Benchmark for Na2ZnSi2O6 (C2/c)

Volume. Calculations give 13.14 Å³/atom with DFT-r2SCAN. Experiment gives 12.91 Å³/atom (293 K, diffraction).